Ti3CN2 (space group Immm) (-1.2% biaxial strain in the (010) plane) was studied in GFN1-xTB (tight binding), where its V/N equals 9.3 Å³ per atom.

Sn<sub>2</sub>HfZrO<sub>6</sub> (space group P4/mmm, No. 123) was studied in PBEsol, where its V/N equals 14.0 Å³ per atom.

Within MACE-MPA-0 (machine-learned potential), iron palladium (space group R-3m, No. 166) is found to have a V/N of 14.1 Å³ per atom.

Within SCAN, zinc-blende TiC (space group F-43m) is found to have a V/N of 13.1 Å³ per atom. Measurements on TiC (Fm-3m) find a volume of 10.13 Å³/atom (diffraction).

Within LDA, Mn<sub>2</sub>AsCl (space group P4mm, No. 99) (remark: not the ground state) is found to have a V/N of 16.4 Å³ per atom.

rhombohedral perovskite caesium germanium bromide was studied in LDA (remark: doubtful), where its V/N equals 31.0 Å³ per atom.

Within PBE, Pb2ZrTiO6 (space group Pmm2) is found to have a V/N of 14.4 Å³ per atom.

SnPbGe<sub>2</sub> (space group Cm, No. 8) was studied in PET-OMat-S (machine-learned potential), where its V/N equals 31.7 Å³ per atom.

NiCu2Al3 (space group Fmm2) was studied in PBE, where its V/N equals 14.8 Å³ per atom.

ordered Mg<sub>0.5</sub>Zn<sub>0.5</sub>O (space group P3m1, No. 156) (-2.25% biaxial strain in the (0001) plane) was studied in PBEsol, where its V/N equals 11.6 Å³ per atom.

ZrTiGe2Si2 (space group F222) (-1.5% biaxial strain in the (001) plane) was studied in PET-OMat-S (machine-learned potential), where its V/N equals 16.1 Å³ per atom.

Mn2Ni4AuSi (space group R-3m) was studied in PBEsol, where its V/N equals 11.9 Å³ per atom.

ordered Cd<sub>0.25</sub>Zn<sub>0.75</sub>O (space group P3m1, No. 156) (+0.75% biaxial strain in the (0001) plane) was studied in MACE-MPA-0 (machine-learned potential), where its V/N equals 13.6 Å³ per atom.

Within PET-OMat-S (machine-learned potential), V<sub>3</sub>W<sub>4</sub>N<sub>7</sub> (space group P3m1, No. 156) is found to have a V/N of 9.7 Å³ per atom.

YAl<sub>2</sub>Si<sub>2</sub> (space group P-3m1, No. 164) was studied in vdW-DF-C09, where its V/N equals 19.9 Å³ per atom. When it is measured, the volume is 20.06 Å³/atom (diffraction).

ordered W<sub>0.5</sub>Mo<sub>0.5</sub>Te<sub>2</sub> (space group P-6m2, No. 187) (at 1.5 GPa) was studied in r²SCAN+rVV10, where its V/N equals 24.9 Å³ per atom.

Heusler MnRu<sub>2</sub>Si (space group Fm-3m, No. 225) (-1.5% biaxial strain in the (001) plane) was studied in PET-OMat-S (machine-learned potential), where its V/N equals 12.7 Å³ per atom.

In<sub>2</sub>AgSn (space group P-3m1, No. 164) was studied in SevenNet-0 (machine-learned potential) (remark: doubtful: it relaxed to a cell whose proportions differ from the given one's by over 8%), where its V/N equals 25.3 Å³ per atom.

AlGa3O6 (space group R3) (+3% biaxial strain in the (0001) plane) was studied in GFN1-xTB (tight binding), where its V/N equals 10.7 Å³ per atom.

Within PBEsol, Mn<sub>3</sub>Co<sub>3</sub>Sn<sub>2</sub> (space group P4mm, No. 99) (+2.25% uniaxial strain along [100]) (remark: not the ground state) is found to have a V/N of 13.2 Å³ per atom.

Ba<sub>2</sub>BiTaO<sub>6</sub> (space group Amm2, No. 38) was studied in r2SCAN, where its V/N equals 16.9 Å³ per atom.

Within PET-OMAD-S (machine-learned potential), AuC<sub>6</sub> (space group P6/mmm, No. 191) (at 9 GPa) is found to have a V/N of 10.1 Å³ per atom.

CoCu<sub>2</sub>Al (space group R3m, No. 160) was studied in EAM (force field), where its V/N equals 12.8 Å³ per atom.

Cu<sub>2</sub>MnPtS<sub>4</sub> (space group I-42m, No. 121) was studied in PBEsol, where its V/N equals 17.2 Å³ per atom.